DFT results

Compound & Space group & Theory & Result & measured \\
\hline
orthorhombic TiFeGe & Pnma, #62 & r2SCAN meta-GGA & mean spins with what they induce (Fe) 2.03 μB & - \\
monoclinic ordered RhSn$_{0.75}$Ge$_{0.25}$ & Pm, #6 & r2SCAN meta-GGA & absorption of a small sphere in water (400 to 700 nm) 17 μm²/μm³; absorption of a small sphere in water (700 to 1350 nm) 4.5 μm²/μm³ & - \\
rhombohedral La$_{8}$NTe$_{3}$S$_{3}$ & R$\bar{3}$m, #166 & r²SCAN+rVV10 & log moment slope with log volume 0.64; hydrostatic bulk modulus 63.1 GPa & - \\
cubic Mn$_{3}$B$_{7}$O$_{13}$Cl & F$\bar{4}$3c, #219 & r²SCAN+U & volume 9.6 Å³ per atom & Mn3B7O13Cl (Pca21): volume = 9.65 Å³/atom (diffraction) \\
Ca3Ga3Si2 & Cmcm & r2SCAN meta-GGA & absorption of a small sphere in water (400 to 700 nm) 13 μm²/μm³; absorption of a small sphere in water (700 to 1350 nm) 6.0 μm²/μm³ & - \\
tetragonal SrCuSn$_{6}$ & P4/mmm, #123 & r2SCAN meta-GGA & volume 28.3 Å³ per atom & - \\
orthorhombic La$_{2}$Cu$_{2}$Zn & Cmmm, #65 & r2SCAN meta-GGA & colour CIELAB (L*) 83; colour CIELAB (a*) -1; colour CIELAB (b*) 9; colour CIELAB (C*) 9 & - \\
Y4AlTe3 & Cmmm & r²SCAN+rVV10 & states at Fermi level with spin-orbit coupling 0.43 per eV per atom & - \\
triclinic Li$_{5}$Cr$_{2}$V$_{5}$O$_{12}$ & P1, #1 & r²SCAN+U & mean Bader basin volume (Li) 2.8 Å³; mean Bader basin volume (Cr) 7.5 Å³; mean Bader basin volume (V) 8.3 Å³; mean Bader basin volume (O) 12.0 Å³ & - \\
BaZnGa2Sn & Imm2 & r2SCAN meta-GGA & interband ε2 (0.5 eV) 97; interband ε2 (0.75 eV) 49; interband ε2 (1 eV) 27; interband ε2 (1.25 eV) 24; interband ε2 (1.5 eV) 24; interband ε2 (2 eV) 23 & - \\
tetragonal Ba$_{3}$EuBr$_{8}$ & I4/mmm, #139 & r²SCAN+rVV10 & energy of formation -2.47 eV per atom & - \\
HfTiIrCu & F-43m & r2SCAN meta-GGA & colour CIELAB (L*) 70; colour CIELAB (a*) 16; colour CIELAB (b*) 15; colour CIELAB (C*) 22 & - \\